Simulation summary

| compound | space group | case | functional | remark | calculated band gap [eV] | measured |
|---|---|---|---|---|---|---|
| galena (PbS) | - | (001) face, d$_{slab}$ = 12.0 Å | HSE | - | 1.95 | bulk PbS (Fm-3m): band gap 0.4 eV (bulk) |
| HfGeSi$_2$O$_8$ | I-4m2, No. 119 | - | PBE0 | - | 4.07 | - |
| HfTiSi$_2$ | P2$_1$/m, No. 11 | (010) face, d$_{slab}$ = 7.4 Å | GGA-PBEsol | - | 0.00 | - |
| KNa | Pm-3m, No. 221 | - | WC | - | 0.00 | - |
| WMoSe$_4$ | Pmmn, No. 59 | two-dimensional crystal, 1-layer slab | HSE06@PBE | - | 1.96 | Mo0.5W0.5Se2 (monolayer, P63/mmc): optical gap 1.65 eV (monolayer, 12 K, photoluminescence) |
| HfN | P6$_3$/mmc, No. 194 | - | vdW-DF-C09 | - | 0.00 | HfN (Fm-3m): band gap 0 eV (a metal, no gap) |
| Zn$_2$Cd$_3$S$_3$Se$_2$ | Cm, No. 8 | - | GGA-PBE | - | 0.94 | - |
| TiMo2RuN2 | Imm2 | - | r²SCAN+rVV10 | - | 0.00 | - |
| C | Fd-3m, No. 227 | (111) face, hydrogen-terminated film, 18.6 Å thick | HSE06@PBE | - | 3.27 | bulk C (diamond, Fd-3m): band gap 5.5 eV (298 K) |
| FeNiB2 | - | (010) film, about 7 Å thick (on the ordered crystal's own axes) | GGA-PBE | - | 0.00 | - |
| PtS$_2$ | P-3m1, No. 164 | two-dimensional crystal, 3 monolayers | DFT-LDA | - | 0.48 | PtS2 (1T layered, P-3m1): band gap 1.03 eV (few layers, film, 3.8 nm, 77 K, STS) |
| AlSb | F-43m | - | GW (G0W0@PBEsol) | - | 1.59 | band gap 1.63 eV (300 K, bulk) |
| RuRhAl$_2$ | - | (110) surface slab, slab thickness of about 10 Å | PW91 | - | 0.00 | - |
| Cd$_2$TeSe | P-4m2, No. 115 | - | PBE0 | - | 1.79 | - |
| WSSe | Cm | - | r²SCAN+rVV10 | - | 0.99 | WSSe (P3m1): optical gap 1.89 eV (film, 1 layer, 4 K, reflectance contrast and photoluminescence) |
| BaYbPBr | R3m, No. 160 | (11-20) face, d$_{slab}$ = 4.4 Å | HSEsol | 4f levels left out | 1.89 | - |